Calculated properties

Formula & Space group & Case & Theory & Mean atomic volume [Å³ per atom] & experimental value \\
\hline
rock-salt ZrN & - & - & r2SCAN+rVV10 & 12.0 & volume 11.99 Å³/atom (diffraction) \\
BaSrZr$_{2}$O$_{6}$ & Fm$\bar{3}$m & pressurized to 8 GPa & PET-OMAD-S (machine-learned potential) & 13.7 & - \\
LaYCo$_{4}$Au$_{4}$As$_{4}$ & Pm & - & MACE-MPA-0 (machine-learned potential) & 17.4 & - \\
Ni$_{3}$Si & Fm$\bar{3}$m & - & PET-OMat-S (machine-learned potential) & 10.8 & - \\
ScTaPb$_{2}$Ge$_{2}$ & C2 & ε$_{biax}$ = +4.5% in the (100) plane & PBE & 22.3 & - \\
Fe2PtNi9 & Cmmm & +0.8% uniaxial strain along [100] & EAM (force field) & 11.1 & - \\
AuSbSSe & Amm2 & pressurized to 1 GPa & PBEsol & 21.1 & - \\
InScO$_{3}$ & C2/m & - & SevenNet-0 (machine-learned potential) & 13.1 & - \\
ZrVP & Pnma & ε$_{biax}$ = -1% in the (100) plane & r2SCAN & 15.1 & unstrained ZrVP (Pnma): volume 15.39 Å³/atom (diffraction) \\
HfSiO4 & P-6m2 & -1% biaxial strain in the (10-10) plane & SevenNet-0 (machine-learned potential) & 23.2 & unstrained HfSiO4 (I41/amd): volume 10.73 Å³/atom (diffraction) \\
anatase-type SnO$_{2}$ & - & - & PET-OMAD-S (machine-learned potential) & 13.7 & SnO2 (P42/mnm): volume 11.91 Å³/atom (diffraction) \\
Mo3ReS8 & Imm2 & ε_biax = -1% in the (010) plane & rev-vdW-DF2 & 17.5 & - \\